At the r²SCAN level, AlN<sub>4</sub>Sc<sub>3</sub> in Pm (same cell size and shape as In<sub>3</sub>AlN<sub>4</sub>) (remark: doubtful) shows an electron effective mass of 1.39 m₀.
At the GGA-PBEsol level, Ag<sub>2</sub>GeO<sub>2</sub> in C2/c shows an electron effective mass of 0.89 m₀.
At the TPSS level, BaO<sub>6</sub>PbSnTi in P4<sub>2</sub>/mmc shows an electron effective mass of 0.86 m₀.
At the revPBE level, Al<sub>3</sub>GaO<sub>8</sub>Zn<sub>2</sub> in Cm shows an electron effective mass of 0.30 m₀.
At the GGA-PBEsol level, AlBGaN<sub>3</sub> in P3m1 shows an electron effective mass of 0.40 m₀.
At the GGA-PBEsol level, Al<sub>5</sub>AsP<sub>4</sub> in Imm2 (-3% strain along [100], no Poisson relaxation) (remark: doubtful) shows an electron effective mass of 0.32 m₀.
According to vdW-DF, AlB<sub>2</sub>Sb<sub>3</sub> in Imm2 has an electron effective mass of 0.32 m₀.
At the GGA-PBE level, C<sub>8</sub>Si<sub>7</sub>Sn in Cm (-1.5% uniaxial strain parallel to [001]) shows an electron effective mass of 0.36 m₀.
According to GGA-PBEsol, Al<sub>2</sub>As<sub>6</sub>Ga<sub>3</sub>In in P31m (biaxially strained by +0.8% in the (0001) plane) has an electron effective mass of 0.04 m₀.
At the r²SCAN level, calcium tellurate in Cmcm shows an electron effective mass of 0.51 m₀.
According to GGA-PBE, InGa2AlO6 in R3 has an electron effective mass of 0.24 m₀.
At the r²SCAN level, CuAlTi2O6 in R3 (remark: doubtful) shows an electron effective mass of 3.20 m₀.
According to GGA-PBE, ScGaAlN3 in I4mm (-3% biaxial strain in the (001) plane) (remark: doubtful) has an electron effective mass of 0.21 m₀.
At the mBJ level, H<sub>8</sub>Li<sub>2</sub>TiZn in P-1 (+3% uniaxial strain parallel to [001]) (remark: doubtful) shows an electron effective mass of 1.54 m₀.
According to LDA, Ta2O5 in C2/m (-1% biaxial strain in the (001) plane) has an electron effective mass of 0.43 m₀.
At the r²SCAN level, BiCs<sub>2</sub>I<sub>6</sub>Na in Fm-3m shows an electron effective mass of 0.35 m₀.
According to vdW-DF-cx, CdZnW2O8 in P2 has an electron effective mass of 1.88 m₀.
According to GGA-PBEsol, CdO<sub>4</sub>SnZn in Pmma (+3% strain along [001], no Poisson relaxation) (remark: doubtful: the gap is so narrow that the bands may be inverted) has an electron effective mass of 0.13 m₀.
According to GGA-PBEsol, potassium palladium(II) chloride in P4/mmm (biaxially strained by +2.4% in the (100) plane) has an electron effective mass of 1.02 m₀.
According to GGA-PBEsol, AlBN<sub>2</sub> in P3m1 (biaxially strained by +1% in the (0001) plane) has an electron effective mass of 0.49 m₀.
According to GGA-PBEsol, In2Ga3AlP6 in Cm (-0.8% biaxial strain in the (100) plane) has an electron effective mass of 0.19 m₀.
At the GGA-PBEsol level, Al<sub>3</sub>GaO<sub>6</sub> in Cm (+1.6% uniaxial strain parallel to [001]) shows an electron effective mass of 0.35 m₀.
At the r²SCAN level, AsClNNa in R3m shows an electron effective mass of 0.53 m₀.
According to GGA-PBE, HfS<sub>8</sub>Zr<sub>3</sub> in P1 (-2.4% strain along [100], no Poisson relaxation) has an electron effective mass of 0.62 m₀.
At the r²SCAN+rVV10 level, bismuth oxyselenide in R3m shows an electron effective mass of 0.36 m₀. When Bi2O2Se (tetragonal anti-ThCr2Si2 type, I4/mmm) is measured, the electron mass is 0.17 m_e (single crystal, in the basal plane, Shubnikov-de Haas).
At the r²SCAN level, hexagonal cadmium(II) sulfide (same cell size and shape as HgS) shows an electron effective mass of 0.15 m₀. Experiment gives unstrained CdS (P63mc) an electron mass of 0.2 m_e (at Γ).
At the GGA-PBE level, LiNaNbO<sub>6</sub>Ta in R3 (+1.2% uniaxial strain parallel to [0001]) (remark: doubtful) shows an electron effective mass of 2.92 m₀.
According to PBE+U, Hf<sub>2</sub>S<sub>8</sub>TiZr in I-4 (remark: doubtful) has an electron effective mass of 0.49 m₀.
According to optB88-vdW, O<sub>6</sub>Si<sub>2</sub>Zr in C222 has an electron effective mass of 0.63 m₀.
At the GGA-PBEsol level, GeO<sub>6</sub>SiSn in P1 (biaxially strained by +1.6% in the (010) plane) shows an electron effective mass of 0.47 m₀.
According to GGA-PBE, Cl<sub>4</sub>La<sub>3</sub>O<sub>4</sub>Sc in I4mm has an electron effective mass of 2.20 m₀.
According to LDA, BrCl<sub>4</sub>Na<sub>5</sub> in R-3m has an electron effective mass of 0.36 m₀.